MgZn₂O₃ in P2/m, #10, neutral Hᵢ center, cell size N_atoms = 48 / DFT (PBE) / computed largest Eg near the Fermi energy 1.221 eV / computed energy gap between occupied and unoccupied states 0.000 eV [measured: MgZn2O3 (alloy, P63mc): band gap = 3.99 eV (film, optical transmission)]
6H-SiC in P63mc / LAK / computed largest Eg near the Fermi energy 2.839 eV / computed energy gap between occupied and unoccupied states 2.839 eV [measured: band gap = 3.0 eV (6H, UV-Vis-NIR transmission)]
monoclinic HfO2 in P21/c, neutral Hf interstitial, 24-atom cell / DFT (PBE) / computed largest Eg near the Fermi energy 2.285 eV / computed energy gap between occupied and unoccupied states 0.341 eV [measured: undoped HfO2 (monoclinic, P21/c): band gap = 5.8 eV]
antiperovskite Y₃TlC in Pm3̄m, #221, neutral Y_{Tl} center, cell size N_atoms = 40 / PBE0 (remark: doubtful) / computed largest Eg near the Fermi energy 0.757 eV / computed energy gap between occupied and unoccupied states 0.757 eV
WSeS in C2/m, #12 / PBE+D3(BJ) / computed largest Eg near the Fermi energy 0.875 eV / computed energy gap between occupied and unoccupied states 0.875 eV [measured: WSeS (P3m1): optical gap = 1.9 eV (film, 1 layer, 0 K, photoluminescence)]
In₃Al₂PAs₄ in Cm, #8 / hybrid DFT (HSE06) / computed largest Eg near the Fermi energy 1.113 eV / computed energy gap between occupied and unoccupied states 1.113 eV
M'-YTaO4 in P2/c, neutral O vacancy (4-fold site), 24-atom cell / DFT (PBE) / computed largest Eg near the Fermi energy 2.293 eV / computed energy gap between occupied and unoccupied states 1.200 eV [measured: YTaO4 (P2/c): optical gap = 5.1 eV (at an unstated temperature, from absorption and luminescence, on a powder)]
MgZn₃O₄ in P3m1, #156, Fe_{Zn} center (site 1 of 3), sublattice concentration 1/12 / hybrid DFT (HSE06) (remark: doubtful) / computed largest Eg near the Fermi energy 1.591 eV [measured: Mg0.25Zn0.75O (alloy, wurtzite, P63mc): band gap = 3.8 eV (film, 300 K, optical absorption)]
Li₃BS₃ in Pnma, #62, neutral V_{S} center (site 2 of 2), cell size N_atoms = 28 / PBE0 / computed largest Eg near the Fermi energy 3.055 eV / computed energy gap between occupied and unoccupied states 3.055 eV
WMoSSe₃ in P3m1, #156, neutral V_{S} center, cell size N_atoms = 24 / PBE0 / computed largest Eg near the Fermi energy 1.067 eV / computed energy gap between occupied and unoccupied states 1.067 eV
WMoO₆ in P4mm, #99, Nb_{Mo} center, sublattice concentration 1/4 / DFT (PBEsol) / computed largest Eg near the Fermi energy 0.510 eV / computed energy gap between occupied and unoccupied states 0.000 eV
wurtzite CdTe, neutral V_{Te} center, cell size N_atoms = 36 / hybrid DFT (HSE06) / computed largest Eg near the Fermi energy 1.865 eV / computed energy gap between occupied and unoccupied states 1.865 eV [measured: CdTe (P63mc): band gap = 1.47 eV (film, UV-Vis absorption)]